Computed values

Within GGA-PBEsol, the (010) surface of Ta2O5 (Pmmn) (6.6 Å film) is found to have an electron affinity of 4.05 eV. When Ta2O5 (phase not stated) is measured, the electron affinity is 3.3 eV.
Within PBE+D3, trigonal GaAlBi<sub>2</sub>(11-20) (P3m1) (11.2 Å thick film) is found to have an electron affinity of 3.85 eV.
Within DFT-LDA, orthorhombic nickel germanide(001) (8.8 Å thick film) is found to have a calculated band gap of 0.00 eV.
The (11-20) surface of Ga2In3As5 (R3m) (8.4 Å film) was studied in HSE06+D4, where its electron affinity equals 3.71 eV.
CoPt2Cu (Pmmm) was studied in GGA-PBEsol, where its energy of formation equals -0.09 eV per atom.
Within GGA-PBE, orthorhombic Ba<sub>2</sub>CaZr<sub>3</sub>O<sub>9</sub> (Amm2) is found to have a mean electron mass of 0.65 electron masses.
Within MACE-MPA-0 (machine-learned potential), chalcopyrite-type zinc germanium phosphide(110) (7.7 Å thick film) is found to have a surface energy of 0.64 J/m².
An atomically thin sheet of 4H-tin disulfide (1L) was studied in PBE+D3(BJ), where its calculated smallest direct gap equals 1.829 eV. In experiments on bulk SnS2 (CdI2 type, P-3m1), the smallest direct gap is 2.88 eV (single crystal, forbidden direct transitions, optical absorption).
Within r²SCAN, a neutral missing gold atom (V<sub>Au</sub>) in rhombohedral PtAu (R-3m) (32-atom simulation cell, Au-rich chemical potentials) is found to have a defect formation energy of 0.60 eV.
An atomically thin sheet of BiSbSeTe<sub>2</sub> was studied in GGA-PBE, where its mean electron mass equals 0.10 electron masses.
Arsenic substituting for tin (As<sub>Sn</sub>) (next to 2 Ge and 2 Sn) in orthorhombic Sn<sub>2</sub>GeSi (Pmm2) (12.5% As doping) was studied in GGA-PBEsol, where its lattice constant a equals 4.198 Å, its lattice constant b equals 4.262 Å, its lattice constant c equals 6.072 Å, its mean distance from the doped site to its 4 nearest neighbours equals 2.646 Å and its change in volume per atom equals -1.520 %.
Within GGA-PBEsol, spinel ZnNi<sub>2</sub>O<sub>4</sub> is found to have an energy of formation of -1.03 eV per atom.
tetragonal BaCuNiAs<sub>2</sub> (I-4m2) was studied in GGA-PBE, where its energy of formation equals -0.57 eV per atom.
orthorhombic In<sub>3</sub>GaAs<sub>3</sub>Bi (Amm2) was studied in r²SCAN, where its calculated gap between filled and empty levels equals 0.000 eV.
tetragonal AuCl (gold(I) chloride) (I4<sub>1</sub>/amd) was studied in SevenNet-0 (machine-learned potential), where its energy of formation equals -0.28 eV per atom. When it is measured, the formation enthalpy is -35 kJ/mol, or -0.18 eV/atom (298 K, thermochemical tables).
Within GGA-PBEsol, tetragonal MgZrRuIn(110) (P4mm) (6.9 Å thick film) is found to have a mean distance to the nearest neighbour of 2.753 Å, a distance between the film's outermost nuclei of 5.032 Å and a shortest distance between two atoms of 2.537 Å.
Within GGA-PBE, orthorhombic Nb<sub>2</sub>AsP(100) (Imm2) (5.1 Å thick film) is found to have a work function of 4.56 eV.
W substituting for Hf in HfZrSi2 (Pmc21) (25% W) was studied in WC, where its density of states within about 0.4 eV of the Fermi level equals 0.381 states/eV per atom.
Neutral interstitial carbon (C<sub>i</sub>) in trigonal TaSi<sub>2</sub> (tantalum disilicide) (P3<sub>1</sub>12) (27-atom simulation cell, Ta-rich chemical potentials) was studied in MACE-MPA-0 (machine-learned potential), where its defect formation energy equals 3.45 eV.
Within PET-OMat-S (machine-learned potential), triclinic Sn<sub>3</sub>GeSi<sub>8</sub> (P1) is found to have a bulk modulus of 67 GPa.
Chromium substituting for manganese (Cr<sub>Mn</sub>) (next to 4 Fe and 4 Mn) in rhombohedral Mn<sub>3</sub>Fe<sub>3</sub>Si<sub>2</sub> (R3m) (16.7% Cr doping) was studied in GGA-PBE (remark: doubtful), where its density of states within about 0.4 eV of the Fermi level equals 0.836 states/eV per atom, its spin polarisation near the Fermi level equals 22.03 %, its net spin moment of the cell equals 7.828 μB and its largest spin moment on one atom equals 2.396 μB.
orthorhombic CdZnGeO<sub>4</sub> (Pmma) was studied in GGA-PBEsol, where its shear modulus (Hill average) equals 60.65 GPa, its Young's modulus (Hill average) equals 161.2 GPa, its highest zone-centre vibration of the computed cell equals 754.4 cm⁻¹, its Poisson's ratio (Hill average) equals 0.329, its longitudinal speed of sound in a polycrystal equals 6.147 km/s and its transverse speed of sound in a polycrystal equals 3.103 km/s.
Within r²SCAN, the (11-20) surface of YTeCl (P63mc) (8.5 Å film) is found to have a surface energy of 0.46 J/m².
Within PET-MAD-S 1.6+D3(BJ) (machine-learned potential), nitrogen substituting for phosphorus (N<sub>P</sub>) (site 2 of 2) in rhombohedral Ga<sub>5</sub>P<sub>2</sub>As<sub>3</sub> (R3m) (1 out of 8) is found to have a substitution energy of 1.38 eV.
Within vdW-DF-cx, a neutral magnesium antisite on the iron site (Mg<sub>Fe</sub>) in tetragonal MgFe<sub>2</sub>O<sub>4</sub> (magnesium ferrite) (I4<sub>1</sub>/amd) (28-atom cell, chemical potentials of the pure elements) (remark: doubtful: it includes the strain energy of another functional's geometry) is found to have a defect formation energy of -3.30 eV.
Within HSE, a sheet of alpha-GeSe (Pnma) (3 layers) is found to have a calculated smallest direct gap of 1.425 eV. Measurements on GeSe (Pnma) find a smallest direct gap of 1.52 eV (nanostructure, 4 layers, diffuse reflectance).
Within PET-MAD-S 1.6+D3(BJ) (machine-learned potential), Hf3ZrSi4S4 (I4mm) is found to have a shear modulus (Hill average) of 91.92 GPa, a Young's modulus (Hill average) of 225.0 GPa, a highest zone-centre vibration of the computed cell of 400.7 cm⁻¹, an energy of mixing from ZrSiS and HfSiS in the P4/nmm structure of -0.967 meV/atom, a Poisson's ratio (Hill average) of 0.224 and a longitudinal speed of sound in a polycrystal of 5.947 km/s.
Within GGA-PBEsol, rhombohedral InVC<sub>2</sub> (R3m) is found to have a lowest optical phonon at the zone centre (negative if imaginary) of 130.6 cm⁻¹.
Within PET-OMAD-S (machine-learned potential), monoclinic Bi<sub>3</sub>Sb(010) (Cm) (6.8 Å thick film) is found to have a surface energy of 0.54 J/m².
A (100) slab of orthorhombic K<sub>2</sub>S<sub>3</sub> (potassium trisulfide) (Cmc2<sub>1</sub>) (14.3 Å thick film) was studied in revPBE, where its electron affinity equals 3.15 eV.
Within r²SCAN, the (0001) surface of Pt2Ga3 (P-3m1) (5.3 Å film) is found to have a calculated band gap of 0.00 eV.
A (110) slab of tetragonal WP (tungsten phosphide) (I4<sub>1</sub>md) (5.7 Å thick film) was studied in GGA-PBEsol, where its surface energy equals 2.19 J/m².